Computed values

Formula & Symmetry & Method & Volume per atom [A^3/atom] & experimental value \\
\hline
KPH2S2 & #15 & DFT (r2SCAN) & 22.2 & - \\
Ca-Mg-Cu compound Ca8Mg2Cu & #12 & DFT (r2SCAN) & 34.7 & - \\
KHgP3O9 & #19 & DFT (r2SCAN) & 14.0 & volume 13.96 Å³/atom (diffraction) \\
Nb2FeSi2 & C2/m & DFT (r2SCAN) & 14.3 & - \\